Computed values

With r2SCAN+U, we obtain for Ba2Sn3O8 (C2/m) a theoretical electronic band gap of 2.9 eV. Calculations on FeHf14ZrO32 (P1) with r2SCAN yield a theoretical electronic band gap of 0.8 eV. With HSE06, we obtain for IrO6Sr3 (P21/c, no. 14) a theoretical electronic band gap of 2.0 eV. Calculations on ZnSnN2 (zinc tin nitride) (P3m1, no. 156) with DD-RSH-CAM with spin-orbit coupling yield a theoretical electronic band gap of 1.8 eV. With r2SCAN+rVV10, we obtain for Ag2HgSSnTe3 (Cm, no. 8) a theoretical electronic band gap of 0.2 eV. With PBE0, we obtain for Li2SiF6 (Fm-3m) a theoretical electronic band gap of 10.1 eV. With r2SCAN+rVV10, we obtain for Ge2La6SbTe3 (C2/m, no. 12) a theoretical electronic band gap of 0.0 eV. With r2SCAN+rVV10, we obtain for RbS4Y (P4/nbm, no. 125) a theoretical electronic band gap of 1.4 eV. Calculations on Rb2NiO2 (I4/mmm) with r2SCANh yield a theoretical electronic band gap of 3.4 eV. Calculations on ordered BiTe0.5S2.5 (Cmcm, no. 63) with HSE06 with spin-orbit coupling yield a theoretical electronic band gap of 0.6 eV. With r2SCAN, we obtain for IInS4Sb2 (C2/m, no. 12) a theoretical electronic band gap of 1.0 eV. Calculations on Al4Fe8Tb (I4/mmm, no. 139) with r2SCAN (remark: 4f levels left out) yield a theoretical electronic band gap of 0.0 eV. Calculations on ordered Mg0.2Cd0.8Se (I-4, no. 82) with G0W0 with spin-orbit coupling yield a theoretical electronic band gap of 2.1 eV. With DD-RSH-CAM with spin-orbit coupling, we obtain for PbC2O4 (lead oxalate) (P-1, no. 2) a theoretical electronic band gap of 5.7 eV. With HSE06, we obtain for K3Ag3As2 (R-3m) a theoretical electronic band gap of 1.6 eV. Calculations on In3Se6Y (R3, no. 146) with HSE06 yield a theoretical electronic band gap of 1.1 eV. Calculations on LiO8Pa3 (Pm-3m, no. 221) with DD-r2SCANH with spin-orbit coupling yield a theoretical electronic band gap of 4.4 eV. With an optimally tuned hybrid with spin-orbit coupling, we obtain for BiIr6O36Sc17 (P1, no. 1) a theoretical electronic band gap of 3.6 eV. Calculations on Hf2(CN2)N2 (P-3m1) with G0W0 with spin-orbit coupling yield a theoretical electronic band gap of 3.7 eV. Calculations on Rb2O2 (rubidium peroxide) (Immm, no. 71) with HSE06 yield a theoretical electronic band gap of 3.4 eV. Calculations on ScTaO4 (scandium tantalate) (C2/c, no. 15) with HSE06 yield a theoretical electronic band gap of 5.4 eV. Calculations on Rb2Sn(OH)6 (rubidium hexahydroxostannate) (R-3, no. 148) with HSE06 yield a theoretical electronic band gap of 5.7 eV. With r2SCAN, we obtain for BSe (boron monoselenide) (R-3m, no. 166) a theoretical electronic band gap of 2.4 eV. Calculations on Mg7O32SbSc16 (P-43m, no. 215) with r2SCAN0 yield a theoretical electronic band gap of 0.0 eV. Calculations on orthorhombic SrSnO3 (Pnma) with G0W0 with spin-orbit coupling yield a theoretical electronic band gap of 4.1 eV. Measurements on SrSnO3 (Pnma) find an optical gap of 4.1 eV (roughly, an indirect gap, at an unstated temperature). Calculations on Ga2Mg3Se6 (R3, no. 146) with HSE06 yield a theoretical electronic band gap of 2.4 eV. Calculations on K2CuSb (Cmcm) with r2SCAN+rVV10 yield a theoretical electronic band gap of 1.3 eV. Calculations on Ca3Cu12PdSn16O48 (Fmm2) with HSE06 yield a theoretical electronic band gap of 2.8 eV. With HSE06, we obtain for chromatite (calcium chromate) a theoretical electronic band gap of 3.7 eV. Calculations on Sc5Ru (C2/m) (no spin) with r2SCAN+rVV10 yield a theoretical electronic band gap of 0.0 eV. With r2SCAN, we obtain for Pd5InGe (P4/mmm) a theoretical electronic band gap of 0.0 eV. With HSE06, we obtain for GeHf15O56Y16 (R-3m, no. 166) a theoretical electronic band gap of 4.8 eV.